| compound | space group | case | theory | result |
|---|---|---|---|---|
| orthorhombic Th2RhP | Cmcm | - | r2SCAN meta-GGA | magnetic moment 0.00 μB/atom |
| tetragonal Nb2OsB2 | P4/mnc | - | r2SCAN meta-GGA | volume 11.9 Å³/atom |
| Li9RhPt6Al20 | C2/m | (10-3) surface | r2SCAN+rVV10 | surface energy 1.32 J/m2 |
| rhombohedral CsRaBiTeO6 | R-3m | - | DFT (PBEsol) | formation energy -1.66 eV/atom |
| (0 0 1)-oriented monoclinic Mg3Sc2Al8Te8S10 surface | P2/m | - | HSE06, as a correction to r2SCAN+rVV10 | ionisation energy by HSE06 at the most stable face 5.81 eV; electron affinity by HSE06 4.23 eV |
| tetragonal CsKAl6O4N4 | P-42_1m | - | r2SCAN+rVV10 | calculated band gap 2.54 eV |
| trigonal Be3B7N7Te3 | P-3 | interstitial H | r2SCAN+rVV10, against HSE06's band edges | defect's deepest level, from the nearer band edge 0.69 eV; defect's donor level, below the conduction-band bottom 1.79 eV; defect's acceptor level, above the valence-band top 0.69 eV; formation energy of interstitial H⁺ at the valence-band top 1.60 eV |
| Pb2Mg31Zr15O64 | Pm | - | r2SCAN meta-GGA | formation energy -3.10 eV/atom |
| hexagonal Ni6GeP2 | P-62c | pH: 7 | a Pourbaix diagram (r2SCAN, with tabulated energies of ions and oxides) | driving force to decompose in water at pH 7 and 0 V 0.26 eV per atom; share of its atoms other than O and H that dissolve or leave as gas at pH 7 and 0 V 22 %; volume of the solids with oxygen that it turns into at pH 7 and 0 V, over its own 0.0 |
| cubic LiMg3Pd8Sn4 | Pm-3m | - | r2SCAN meta-GGA | density 8.87 g/cm³; energy above competing phases 0 meV/atom; cohesive energy 3.94 eV/atom; states at Fermi level 0.34 per eV per atom |
| (0001)-oriented rhombohedral GdCu5In surface | R-3m | sites: 1 | RPA, on RPBE's structures | adsorption energy of H in the RPA -0.45 eV; adsorption energy of CO in the RPA -0.98 eV; adsorption energy of H less that of CO in the RPA 0.54 eV |
| monoclinic Ba3FeSi2O8 | C2/m | - | r2SCAN meta-GGA | volume 14.4 Å³/atom |
| cubic NiAlSi | F-43m | - | r2SCAN meta-GGA | volume 13.7 Å³/atom |
| MgBe2(PO4)2 | P21/c | - | r2SCAN+U, scaled to measurement | energy of Mn²⁺'s emission from r2SCAN+U 1.59 eV |
| monoclinic Tl5Nb4Se8 | Pm | - | r2SCAN+rVV10 | volume 24.7 Å³/atom |
| (1 1 0)-oriented monoclinic Ca2VWO6 surface | P2_1/c | - | r2SCAN+U | surface energy 1.53 J/m2 |
| ZnBe15Se16 | C2/m | - | r2SCAN meta-GGA | magnetic moment 0.00 μB/atom |
| hexagonal Ti16Ge5N12 | P-6m2 | - | r2SCAN meta-GGA | energy above competing phases 31 meV/atom; cohesive energy 6.14 eV/atom; states at Fermi level 0.43 per eV per atom |
| Ti2Be3Ga | P63/mmc | (10-11) surface | r2SCAN meta-GGA | surface energy 2.28 J/m2 |
| monoclinic Mn2FeOs2Ir | C2/m | - | r2SCAN meta-GGA | density 15.47 g/cm³; energy above competing phases 83 meV/atom; cohesive energy 5.87 eV/atom; states at Fermi level 0.53 per eV per atom |
| ZrNiGe | Pnma | - | r2SCAN+rVV10 | calculated band gap 0.00 eV |
| (21-30)-oriented hexagonal TcBe3 surface | P6_3/mmc | - | r2SCAN meta-GGA | work function 5.06 eV |
| Tb2Ge2O7 | Fd-3m | - | r2SCAN+rVV10 | shear modulus 126 GPa; Young's modulus 317 GPa |
| monoclinic Mg20Zr9WO40 | C2/m | - | r2SCAN meta-GGA | formation energy -3.14 eV/atom |